Within MACE-MPA-0 (machine-learned potential), LaZn4 in No. 63 is found to have a mean atomic volume of 20.0 Å^3/atom. Experimentally, it has a volume of 20.01 Å³/atom (296 K, diffraction).